Simulation summary

Calculations on the (0001) surface of V4Pt2C3 [P-3m1] with DFT-r2SCAN yield a γ_surf of 1.30 J m⁻².
With DFT-r2SCAN, we obtain for Y₅Ta₂N₅ [#139] a bulk modulus B of 168 GPa.
With DFT-PBEsol, we obtain for the neutral point defect V_Ga in Ni₂PtGa [#123] (Ga-rich) an energy of formation of 3.16 eV.
With DFT-r2SCAN, we obtain for MgNiIr₅CdB₂ [#10] a shear modulus of 91 GPa and an elastic modulus (E) of 242 GPa.
With HSE06 with spin-orbit coupling, we obtain for Na₂Pb₂TeSe₂ [#166] an offset of the lowest direct bandgap above the fundamental bandgap (HSE06 hybrid functional with spin–orbit interaction) of 0.00 eV and a HSE06 band gap reduction due to spin-orbit coupling of 0.66 eV.
Calculations on Zr8O3N2 [C2/m] with DFT-r2SCAN yield a volume of 14.8 A^3/atom.
Calculations on Y₂HfS₅ [#15] with DFT-r2SCAN yield a calculated bandgap energy of 2.13 eV.
With DFT-r2SCAN, we obtain for a SrCaPrSbO₆(1̄12) slab [#2] (remark: 4f levels left out) a VBM depth below vacuum of 5.50 eV.
Calculations on Sr₅PtSe₄ [#166] with r2SCAN+rVV10 yield a magnetic moment of 0.00 Bohr magnetons per atom.
With DFT-r2SCAN, we obtain for Li₃Ag₂Sc₃In₂O₁₀ [#164] a ρ of 5.32 g/cm³ and a cohesive energy (E_coh) of 5.20 eV per atom.
With DFT-r2SCAN, we obtain for Ba₃ZrTi₂N₆ [#59] a ρ of 5.66 g/cm³, a formation energy ΔEcp relative to the most competing phases of 11 meV atom⁻¹ and a cohesive energy (E_coh) of 5.68 eV per atom.
Calculations on MgZr₂Nb₂Al₅ [#166] (compare: mixture) with LDA against the same mixture relaxed again yield a ΔE_LDA vs. competing-phase mixture of 55 meV atom⁻¹.
With DD-RSH-CAM with spin-orbit coupling, we obtain for InAl₂P₃ [#9] a calculated bandgap energy of 2.43 eV.
Calculations on Cu₂SnSeS₂ [#36] with DFT-r2SCAN yield a shear modulus of 27 GPa and an elastic modulus (E) of 73 GPa.
Calculations on TiPt₅Si [#123] with DFT-r2SCAN yield a ρ of 16.39 g/cm³, a formation energy ΔEcp relative to the most competing phases of -29 meV atom⁻¹, a cohesive energy (E_coh) of 6.29 eV per atom and a D(EF) of 0.20 per eV per atom.
Calculations on the (100) surface of ThGe [Fm-3m] with DFT-r2SCAN yield a γ_surf of 0.94 J m⁻².
Calculations on Ba₃SnO [#74] with r2SCAN+rVV10 yield a ρ of 5.65 g/cm³, a formation energy ΔEcp relative to the most competing phases of -70 meV atom⁻¹, a cohesive energy (E_coh) of 4.27 eV per atom and a D(EF) of 0.02 per eV per atom.
With DFT-r2SCAN, we obtain for a La₃Si₂(101̄0) slab [#148] a work function of 2.79 eV.
With DFT-r2SCAN, we obtain for a Ru₂AlGe₂(001) slab [#139] a γ_surf of 0.96 J m⁻².
With an optimally tuned hybrid with spin-orbit coupling, we obtain for PtGe₃O₈ [#113] a calculated bandgap energy of 3.31 eV.
With the study of doping limits (r2SCAN, against HSE06's band edges), we obtain for cadmium carbodiimide [#166] a p-type pinning level E_pin − E_VBM of 0.53 eV and an n-type doping limit below the conduction band minimum of 1.03 eV.
With r2SCAN+rVV10, we obtain for Ag₂CuAsO₄ [#1] a calculated bandgap energy of 0.31 eV.
Calculations on CuNi₂CoTe₈ [#164] with r2SCAN+rVV10 yield a magnetic moment of 0.00 Bohr magnetons per atom.
With DFT-r2SCAN, we obtain for Mg₃Cu₂Al [#227] an E_f of -0.20 eV per atom.
Calculations on the (0001) surface of NaNb4C2N3 [R-3m] with the study of adsorption in HSE06+D4 (starting from r2SCAN's structures) yield an E_ads(H) from HSE06+D4 of -0.69 eV, an E_ads(Cl) from HSE06+D4 of -2.00 eV and a hydrogen adsorption energy minus chlorine adsorption energy using HSE06 with the D4 dispersion correction of 1.31 eV.
Calculations on CoO(OH) [P63mc] (no spin) with r2SCAN+rVV10 yield a calculated Eg^dir of 1.83 eV.
With DFT-HSE06, we obtain for wurtz-stannite Li₂CdSnS₄ a calculated bandgap energy of 3.06 eV. As measured, Li2CdSnS4 (Pmn21) has a band gap of 3.26 eV (powder, diffuse reflectance).
With r2SCAN+rVV10, we obtain for InGa5Se4S2 [Cm] a magnetic moment of 0.00 Bohr magnetons per atom.
Calculations on TiRu4Ga5 [P-3m1] with DFT-r2SCAN yield an E_f of -0.28 eV per atom.
With r2SCAN+U, we obtain for Cu₅AuGe₅BO₁₈ [#1] a largest atomic magnetic moment of 0.69 Bohr magnetons, a μ0M of 0.00 T and a FM stabilisation energy against the most favourable competing order of -18 meV per magnetic atom.
Calculations on Ba₈LaZn₃Ta₆O₂₇ [#162] with DFT-r2SCAN yield a magnetic moment of 0.00 Bohr magnetons per atom.
With derived from HSE06, and from the study of doping limits (r2SCAN, against HSE06's band edges), we obtain for Zn2PtO4 [P4122] an energy span from the hole-doping limit to the electron-doping limit of 1.43 eV.